DFT results

Formula  Space group  System  Theory  Remark  Result  experimental value
Sb2Te3  P2_1/m, No. 11  -  the learned potential PET-MAD, at its own relaxed structure and not DFT's  -  mean atomic volume of the MLFF-optimized structure 35.11 Å³ per atom; MLIP formation energy (MLIP-relaxed structures) -0.151 eV atom⁻¹; formation energy with respect to competing phases, with relaxations and energies from the same ML interatomic potential -41 meV atom⁻¹  Sb2Te3 (R-3m): volume = 31.97 Å³/atom (302 K, diffraction); Sb2Te3 (rhombohedral, R-3m): formation enthalpy = -56.5 kJ/mol (298 K)
CdCl2-type NiCl2  R-3m  -  r2SCAN+U+rVV10  -  calculated smallest direct gap 3.31 eV  band gap = 4.7 eV
Mn11IrPd6  Pmm2, No. 25  -  DFT-r2SCAN  the magnetic order is undecided  maximum local moment m_max 4.05 Bohr magnetons; magnetisation μ_0M 0.17 T; spin polarization ratio at the Fermi energy (absolute value) 4 %; E(lowest non-FM order) − E(FM) -267 meV per magnetic atom  -
Ti3Mn4AlH  Pmmm, No. 47  -  DFT-r2SCAN  -  maximum local moment m_max 3.21 Bohr magnetons; magnetisation μ_0M 0.78 T; spin polarization ratio at the Fermi energy (absolute value) 26 %  -
LaAu2InO4  R3, No. 146  -  DFT-r2SCAN  -  magnetic moment 0.00 Bohr magnetons per atom  -
NiPdGe  Pnma  -  DFT-r2SCAN  -  formation energy per atom -0.41 eV atom⁻¹  -
Cr2MoO7  Cm, No. 8  (110) face  DFT-r2SCAN  -  surface energy σ 0.37 J m-2  -
CuS2  Pnma, No. 62  -  DFT-HSE06  -  calculated energy band gap 0.00 eV  CuS2 (Pa-3): band gap = 0 eV (a metal, no gap)